Simulation summary

As₇B₆Sc (R3) was studied in PET-OMat-S (machine-learned potential) (remark: without LO-TO splitting), where its highest zone-center phonon frequency equals 627 cm⁻¹.
AgCo₄Ir (P3m1) was studied in PBEsol, where its elastic constant C13 equals 122.7 GPa, its elastic constant C33 equals 363.1 GPa, its elastic constant C44 equals 57.18 GPa, its largest spin moment on one atom equals 1.719 μB, its Poisson's ratio (Hill average) equals 0.321 and its longitudinal speed of sound in a polycrystal equals 5.370 km/s.
Co5Ru4 (I4/mmm) was studied in PBEsol+DMFT, where its largest lasting moment of a d shell in the paramagnet equals 0.566 μB, its largest instantaneous moment of a d shell equals 1.610 μB and its mass enhancement of the quasiparticles equals 1.785.
Within SevenNet-0 (machine-learned potential), CuAlS2 (Pmn21) is found to have a bulk modulus of 39 GPa. In experiments on CuAlS2 (chalcopyrite, I-42d), the bulk modulus is 94 GPa.
Within r2SCAN, O₆Sc₂Sr₃ (I4/mmm) (+4.5% shear strain between [100] and [001]) is found to have a hole mass (harmonic mean over directions) of 1.302 m_e, an energy relative to the unstrained cell of 4.729 meV/atom and a shear stress of 2.232 GPa.
Au₅Pt (C2/m) was studied in PBEsol, where its volume equals 16.6 Å³ per atom.
Within rVV10, Se (R-3m) (at 2 GPa) is found to have a volume of 25.4 Å³ per atom. Experimentally, Se (P21/c) at ambient pressure has a volume of 28.47 Å³/atom (173 K, diffraction).
Within mTASK, FeHfIr₂ (P4/mmm) is found to have a net magnetic moment of 0.79 μB per atom.
CS2 (P42/mnm) was studied in G0W0+BSE, where its binding energy of the lowest direct exciton equals 2.869 eV, its energy of the lowest bright exciton equals 5.258 eV and its refractive index at 589 nm with excitons equals 1.759.
Cd₂Hg₂STe₃ (P3m1) (-1% biaxial strain in the (0001) plane) was studied in rMS-RPBEl, where its computed band gap equals 0.00 eV.
Within PET-OMat-S (machine-learned potential), Co₄Fe₄NiPt (Amm2) (at 10 GPa) is found to have a volume of 10.4 Å³ per atom.
B₆ScV₂ (P6/mmm) was studied in HSE06, where its density of states within about 0.4 eV of the Fermi level equals 0.217 states/eV per atom, its shear modulus (Hill average) equals 263.5 GPa, its Young's modulus (Hill average) equals 595.5 GPa, its elastic constant C11 equals 684.0 GPa, its elastic constant C12 equals 84.61 GPa and its elastic constant C13 equals 108.3 GPa.